First-principles data

At the r2SCAN level, tetragonal GaPO4 (I-4) shows a volume of 14.9 Å³/atom. Experiment gives GaPO4 (P3121) a volume of 12.74 Å³/atom (293 K, diffraction).

At the PBE level, LiFeH4 (Cmmm) shows a volume of 7.7 Å³/atom.

At the PBE level, tetragonal Nb2Ta2CN3 (P4/mmm) (pressurized to 4 GPa) shows a volume of 10.8 Å³/atom.

At the PBEsol level, cubic AlNiCu2 (Fm-3m) shows a volume of 11.7 Å³/atom.

According to PBEsol, wurtzite Si0.5Ge0.5 (P6_3mc) has a volume of 21.4 Å³/atom.

According to PBEsol, orthorhombic Nb3CB2 (Amm2) has a volume of 11.9 Å³/atom.

According to r2SCAN, gamma-TiH (P4_2/mmc) has a volume of 9.9 Å³/atom.

At the PBEsol level, SiSn (P-3m1) shows a volume of 26.5 Å³/atom.

At the PBE level, monoclinic Pb3Ni2Co2Sb9 (Cm) shows a volume of 24.8 Å³/atom.

At the PBE+D3 level, MgZnSe2 (P63mc) shows a volume of 24.3 Å³/atom.

At the PBE level, Li2BiAsCl12 (P-1) shows a volume of 26.1 Å³/atom.

According to r2SCAN, hexagonal Sn3Zn (P6_3/mmc) has a volume of 24.3 Å³/atom.